First-principles data

In experiments on ZnCo2O4 (Fd-3m), the optical gap is 2.26 eV (film, optical transmission). revTPSS gives spinel ZnCo₂O₄ a calculated minimum vertical gap between the valence and conduction bands of 1.09 eV. revTPSS predicts that β-Na₂S₂ has a calculated minimum vertical gap between the valence and conduction bands of 1.47 eV. Experiment gives CdSnP2 (I-42d) a band gap of 1.17 eV (chalcopyrite, 298 K, direct). hybrid DFT (HSE06) predicts that CdSnP₂ chalcopyrite (geometry optimized at the r²SCAN+rVV10 level) has a calculated minimum vertical gap between the valence and conduction bands of 1.20 eV. Experimentally, Li2In2GeS6 (Cc) has a band gap of 3.45 eV (powder). RPBE gives Li₂In₂GeS₆ (Cc) a calculated minimum vertical gap between the valence and conduction bands of 2.19 eV. Experiment gives Sm2Ti2O5S2 (I4/mmm) a band gap of 2.1 eV. DFT-LDA gives Sm₂Ti₂O₅S₂ (I4/mmm) (remark: 4f levels left out) a calculated minimum vertical gap between the valence and conduction bands of 0.61 eV. Experimentally, Tl2Hg3Se4 (C2/c) has an optical gap of 1.57 eV (at an unstated temperature). vdW-DF2 gives Tl₂Hg₃Se₄ (C2/c) a calculated minimum vertical gap between the valence and conduction bands of 1.04 eV. BLYP predicts that alpha-BeH2 (Ibam) has a calculated minimum vertical gap between the valence and conduction bands of 6.29 eV. In the lab, K3Ta2AsS11 (Cc) shows an optical gap of 2.21 eV (powder, electronic absorption spectroscopy). G0W0 from HSE06 gives K3Ta2AsS11 (Cc) (on the r2SCAN structure) a calculated minimum vertical gap between the valence and conduction bands of 3.64 eV.